First-principles data

When thallium indium disulfide-III is calculated with PBE0@PBE, the calculated smallest direct gap is 2.567 eV. Measurements on TlInS2 (layered, C2/c) find a smallest direct gap of 2.58 eV (10 K, absorption and reflection spectroscopy). When a sheet of gamma-GaSe in R3m (2 layers) is calculated with HSE06@PBE, the calculated smallest direct gap is 2.385 eV. Experimentally, GaSe (R3m) has a band gap of 3.0 eV (film, doped, 2 layers, 77 K, Scanning tunnelling spectroscopy).